Computed values

We ran HSEsol on Br_B (site 1 of 2) in beta-molybdenum diboride (substitution level 1/16) and found that its density of states within about 0.4 eV of the Fermi energy is 0.193 states/eV per atom.
When Fe2AlB2 MAB phase is calculated with OFR2, the density of states within about 0.4 eV of the Fermi energy is 0.352 states/eV per atom, the spin polarization around the Fermi energy is -2.43 % and the maximum spin magnetic moment on a single atom is 1.358 Bohr magnetons. In experiments on Fe2AlB2 (Cmmm), the ordered moment is 1.3 μB (for Fe, at 8 K, by neutron diffraction, on a powder).
We ran DFT (LDA) on Ca_Y in hexagonal Laves phase YOs2 (with 25% calcium) and found that its density of states within about 0.4 eV of the Fermi energy is 0.945 states/eV per atom.
We ran TM on Pt4In7Fe in Fd-3m (well-separated dopants) and found that its density of states within about 0.4 eV of the Fermi energy is 0.473 states/eV per atom, its net magnetic moment of the simulation cell (spin only) is 6.08 Bohr magnetons and its maximum spin magnetic moment on a single atom is 3.123 Bohr magnetons.
We ran hybrid DFT (HSE06) on V_Ga^0 (5-fold site) in BaIrPtGa2 in P4/nmm (30 atoms/cell) and found that its density of states within about 0.4 eV of the Fermi energy is 0.404 states/eV per atom.
We ran DFT (r2SCAN) on As substituting for Nb in AlB2-type NbB2 in P6/mmm (1 in 8) and found that its density of states within about 0.4 eV of the Fermi energy is 0.312 states/eV per atom.
When a neutral Co vacancy (site 1 of 2) in Ti6Co7Al16 in Fm-3m (29-atom cell) is calculated with DFT (LDA), the density of states within about 0.4 eV of the Fermi energy is 0.711 states/eV per atom.
When ordered Zr0.5Ti0.5N in P-3m1 is calculated with DFT-PBEsol, the density of states within about 0.4 eV of the Fermi energy is 0.337 states/eV per atom.
We ran revTPSS on CaMg8Al4 in C2/m and found that its density of states within about 0.4 eV of the Fermi energy is 0.401 states/eV per atom.
We ran HISS on V_Zn^0 (14-fold site) in TaCu2Zn3 in P4/mmm (24 atoms/cell) and found that its density of states within about 0.4 eV of the Fermi energy is 0.285 states/eV per atom.
When a neutral Hg vacancy in Ag2HgGeS2Te2 in Fmm2 (32-atom cell) is calculated with DFT-PBEsol, the density of states within about 0.4 eV of the Fermi energy is 0.290 states/eV per atom.
When V_Nb^0 in K2NbRuO6 in Fm-3m (40 atoms/cell) is calculated with hybrid DFT (HSE06) (remark: doubtful: the cells may be in different spin or electronic states, so their differences needn't come from the stated change), the density of states within about 0.4 eV of the Fermi energy is 0.133 states/eV per atom.
We ran r2SCAN+SOC on V_Cu^0 (site 3 of 3) in AgCu3Al2 in P3m1 (54 atoms/cell) and found that its density of states within about 0.4 eV of the Fermi energy is 0.286 states/eV per atom.
When Ti2Pt3 in Fmmm is calculated with DFT-PBEsol, the density of states within about 0.4 eV of the Fermi energy is 0.732 states/eV per atom.
We ran DFT-PBEsol on Ba2Au7Bi in P-4m2 and found that its density of states within about 0.4 eV of the Fermi energy is 0.348 states/eV per atom.
We ran DFT (LDA) on ordered Hf0.25Zr0.75N in P-6m2 and found that its density of states within about 0.4 eV of the Fermi energy is 0.268 states/eV per atom.